Computed values

Formula & Space group & System & Theory & Remark & Result & experiment \\
\hline
CdK$_2$N$_{12}$ & No. 12 & neutral K vacancy defect, 45 atoms per supercell & DD-RSH-CAM & - & calculated widest gap near the Fermi level 4.492 eV; largest spin moment on one atom 0.159 μB & - \\
Zn$_2$Rh$_3$Mo(110) & No. 123 & 4.0 Å thick film & r²SCAN & - & mean distance to the nearest neighbour 2.550 Å; distance between the film's outermost nuclei 2.336 Å; shortest distance between two atoms 2.508 Å & - \\
MnNiCu2 & I4/mmm & Fe substituting for Mn, 1 in 9 & r2SCAN+rVV10 & - & substitution energy 0.57 eV & - \\
Hg$_2$AgBSe$_4$ & No. 82 & - & HSE06 & - & mean electron mass 0.07 m_e & - \\
MgYPt2 & Fm-3m & (110) surface, 4.7 Å film & LDA & - & density of states within about 0.2 eV of the Fermi level 0.431 states/eV per atom & - \\
ZrNa$_2$TeO$_6$ & No. 148 & - & SevenNet-l3i5+D3(BJ) (machine-learned potential) & - & elastic constant C44 49.39 GPa; Poisson's ratio (Hill average) 0.294; longitudinal speed of sound in a polycrystal 6.660 km/s; transverse speed of sound in a polycrystal 3.594 km/s; elastic Debye temperature 518.8 K & - \\
CaB2F8 & C2/m & - & LDA & - & volume 10.5 Å³/atom & CaB2F8 (Pbca): volume = 12.56 Å³/atom (diffraction) \\
InBi$_3$Se$_6$(010) & No. 11 & 6.2 Å thick film & PBEsol & - & surface energy 0.31 J/m2 & - \\
Al$_2$BaS$_4$ & No. 125 & neutral interstitial Al, 28 atoms per supercell & PBEsol & - & net spin moment of the cell 1 μB & - \\
Sc$_2$SeS & No. 160 & - & SOGGA & doubtful: the average over energy may be far from the value at the Fermi level itself, and can even change the other way & density of states within about 0.4 eV of the Fermi level 0.347 states/eV per atom & - \\
La2Ir5B4 & Fmmm & Ru substituting for Ir (site 2 of 3), 1 in 15 & PBEsol & - & density of states within about 0.4 eV of the Fermi level 0.247 states/eV per atom & - \\
tetragonal BeCdSn$_2$P$_4$ & I$\bar{4}$, no. 82 & - & r²SCAN & doubtful & mean electron mass 0.26 m_e & - \\
In$_3$PtMg$_{12}$ & No. 123 & - & r2SCAN+D3(BJ)+SOC & - & density of states within about 0.4 eV of the Fermi level 0.392 states/eV per atom & - \\
NiCsI$_3$(10$\bar{1}$0) & No. 194 & 13.7 Å thick film & HSEsol & not the ground state & largest spin moment on one atom 1.545 μB & - \\
Ru$_2$W$_2$NbTa$_3$ & No. 25 & neutral Nb on the W site, 32 atoms per supercell & HSEsol & - & density of states within about 0.4 eV of the Fermi level 0.345 states/eV per atom & - \\
Sn$_4$CuAu$_2$Co(11$\bar{2}$0) & No. 156 & 8.2 Å thick film & r2SCAN+rVV10 & doubtful: it includes the strain energy of another functional's geometry & surface energy 1.18 J/m2 & - \\
ZnCu$_4$La$_5$(110) & No. 123 & 5.1 Å thick film & r2SCAN+D4 & - & work function 2.67 eV & - \\
ReSrF$_6$(110) & No. 225 & 9.2 Å thick film & r2SCAN+rVV10 & - & net moment 0.38 μB/atom & - \\
CuLa$_2$CsSe$_4$ & No. 63 & - & HSE06 & - & calculated widest gap near the Fermi level 1.878 eV; calculated gap between filled and empty levels 1.878 eV & - \\
PtV$_8$ & No. 139 & - & PET-OMat-S (machine-learned potential) & - & volume 13.6 Å³/atom & - \\
NiPt$_3$Fe$_4$ & No. 123 & - & PBEsol & - & energy of formation -0.14 eV/atom & - \\
RuWV$_4$ & - & (110)-oriented film, film thickness ~8 Å & HSE06 & - & work function 4.80 eV & - \\
HgCd$_2$O$_3$ & No. 166 & - & PBEsol & - & energy of formation -0.84 eV/atom & - \\
MoNbN(11$\bar{2}$0) & No. 156 & 4.6 Å thick film & r²SCAN & - & work function 3.64 eV & - \\